When the neutral V(Cu) defect (next to 2 P and 2 Si) in tetragonal Ca2Cu4Si3P (space group No. 99) (30-atom cell) is calculated with r2SCAN, the mean outward shift of the defect site's first shell of neighbours is -0.006 Å and the largest shift of a host atom is 0.076 Å. We ran HISS on the (001) surface of CaCoF4 (space group I41/a) (10.9 Å film) and found that its largest spin moment on one atom is 2.693 μB. When the Cl(S) defect (site 1 of 4) in monoclinic AgHgPS4 (space group No. 7) (1 in 16) is calculated with HSE06, the calculated widest gap near the Fermi level is 1.927 eV and the calculated gap between filled and empty levels is 0.000 eV. In the lab, undoped AgHgPS4 (Pc) shows a band gap of 2.63 eV (optical band gap). We ran HSE12s on the (100) surface of SrZn2AlSi (space group I4mm) (4.2 Å film) and found that its work function is 3.4 eV. We ran r2SCAN on Fe substituting for Ni in Ca3NiGa3 (space group P-1) (1 in 4) (remark: doubtful) and found that its substitution energy is 1.0 eV. We ran HSE06 on the (100) surface of ZrInAl2 (space group I-4m2) (6.0 Å film) (remark: doubtful) and found that its density of states within about 0.2 eV of the Fermi level is 0.461 states/eV per atom. We ran LDA on the (110) surface of AuGa (space group Pnma) (4.7 Å film) and found that its work function is 4.7 eV. When the (1 1 0) surface plane of cubic PuRu (space group No. 221) (11.7 Å film) is calculated with WC (remark: doubtful), the density of states within about 0.2 eV of the Fermi level is 2.693 states/eV per atom, the spin polarisation near the Fermi level is 74.80 % and the largest spin moment on one atom is 4.724 μB. We ran PBEsol on cubic ScZr6N8 (space group No. 225) (remark: doubtful) and found that its density of states within about 0.4 eV of the Fermi level is 0.172 states/eV per atom. When the (110) surface of MgSc2Co (space group P4/mmm) (4.4 Å film) is calculated with r2SCAN (remark: doubtful: it includes the strain energy of another functional's geometry), the surface energy is 1.3 J/m2. We ran PBEsol on Ra substituting for Rb (5-fold site) in RbSO2H (space group C2/m) (1 in 8) (remark: doubtful) and found that its calculated widest gap near the Fermi level is 1.126 eV. When the neutral Se(Te) defect (site 1 of 3) in a sheet of InGa5Te3Se3 (36-atom cell, from the pure elements) is calculated with r2SCAN, the defect formation energy is -0.5 eV. We ran HSE06 on monoclinic Ca4Zn3Cu3Al2 (space group No. 6) and found that its density of states within about 0.4 eV of the Fermi level is 0.379 states/eV per atom. When the (11-20) surface of Hf4GeC2P (space group P-6m2) (6.6 Å film) is calculated with r2SCAN, the density of states within about 0.2 eV of the Fermi level is 0.505 states/eV per atom. We ran DD-r²SCANH on the Li(Si) defect in rutile-type SiO2 (1 in 8) and found that its calculated widest gap near the Fermi level is 6.369 eV, its calculated gap between filled and empty levels is 0.000 eV, its net spin moment of the cell is 3 μB and its largest spin moment on one atom is 0.365 μB. In experiments on undoped SiO2 (P42/mnm), the optical gap is 8.75 eV (single crystal, 290 K, optical absorption threshold). When the neutral V(Ti) defect (site 1 of 2) in monoclinic TiNbN2 (space group No. 10) (24-atom cell) is calculated with r2SCAN, the density of states within about 0.4 eV of the Fermi level is 0.402 states/eV per atom. We ran OFR2 on orthorhombic Fe5CoPt4 (space group No. 47) (remark: doubtful: it includes the strain energy of another functional's geometry) and found that its energy of formation is -0.2 eV/atom. We ran HSE06 on the (10-10) surface of SrPt2CuSi2 (space group P-3m1) (10.8 Å film) and found that its calculated band gap is 0.0 eV. We ran PET-OMat-S (machine-learned potential) on a neutral Nb interstitial in HfNb5C4 (space group P-1) (30-atom cell, from the pure elements) and found that its defect formation energy is 5.8 eV. When a two-dimensional crystal of orthorhombic GeSb2Te4 (space group No. 55) (1 layer) is calculated with r²SCAN+rVV10, the calculated band gap is 0.5 eV. When Sc substituting for Ti (next to 4 Co, 4 Mo and 6 Ti) in Ti4MoCo3 (space group P4/mmm) (1 in 16) is calculated with r2SCAN, the density of states within about 0.4 eV of the Fermi level is 0.952 states/eV per atom. When the (100) surface of LaFeSi3 (space group I4mm) (4.1 Å film) is calculated with PBEsol+SOC (remark: doubtful: it includes the strain energy of another functional's geometry), the surface energy is 1.6 J/m2. When the (010) surface of Ti3C (space group Immm) (12.5 Å film) is calculated with HSE06, the density of states within about 0.2 eV of the Fermi level is 0.564 states/eV per atom. We ran PBEsol on triclinic Y7RuO12 (space group No. 1) (close pair) (remark: doubtful: the cells may differ in a second way, such as a distortion that only some of them made, so their differences needn't come from the stated change) and found that its interaction energy of the pair (negative for attraction) is -0.172 eV.